Computed values

compound; space group; case; functional; remark; result; experiment
HfSn2Te4SSe; -; sheet; PBE; doubtful; E_vac − EF 5.04 eV; -
trigonal TaMo₃S₅Se₃; #156; -; LDA; doubtful; largest local magnetic moment (spin contribution) 0.004 μ_B; -
orthorhombic tungsten molybdenum silicide WMoSi₄; #65; -; PBE; -; N(E) within ~0.4 eV of EF 0.120 states/eV per atom; -
WSeTe; -; neutral Te vacancy defect in a sheet, 36-atom cell; PBE; doubtful; ionization energy 5.25 eV; -
MgGeP2; I-42d; (110) surface, 4.1 Å film; PBEsol; doubtful: it includes the strain energy of another functional's geometry; surface formation energy 0.71 J/m²; -
orthorhombic lead hafnium titanium oxide Pb₂HfTiO₆; #38; neutral Hf antisite on the Pb site, 30-atom cell, from the pure elements; SevenNet-l3i5+D3(BJ) (machine-learned potential); -; E_form -2.34 eV; -
trigonal W₄Se₇Te; #156; neutral Se vacancy defect (site 6 of 7), 36-atom cell, from the pure elements; r2SCAN+rVV10; -; E_form 3.41 eV; -
rhombohedral Ge₅Si₉; #160; As on the Ge site (site 4 of 5), 1 in 15; r2SCAN; -; substitution energy E_sub 0.70 eV; -
tetragonal sodium metaniobate; #127; -; optB86b-vdW; doubtful: it includes the strain energy of another functional's geometry; ΔHf -2.72 eV/atom; NaNbO3 (orthorhombic perovskite, Pbcm): formation enthalpy = -1299 kJ/mol, or -2.692 eV/atom (powder, 298 K, oxide melt solution calorimetry with thermochemical cycle)
monoclinic Ga₂SeS; #8; atomically thin sheet, 2 layers; PET-OMat-S+D3(BJ) (machine-learned potential); -; cleavage energy 0.31 J/m²; -
metallic silver; -; Pd on a lattice site, 1 in 27; PBE; -; "lattice parameter along the a axis 4.141 angstrom; avg. dopant–NN distance (12 neighbors) 2.913 angstrom; relative variation of the volume per atom -0.686 %"; -
orthorhombic tantalum niobium carbide Ta₂NbC₃(010); #71; 9.0 Å film; PBE; -; "average nearest-neighbor distance 2.138 angstrom; z_max − z_min of the slab's atomic positions 6.824 angstrom; shortest interatomic contact 2.047 angstrom"; -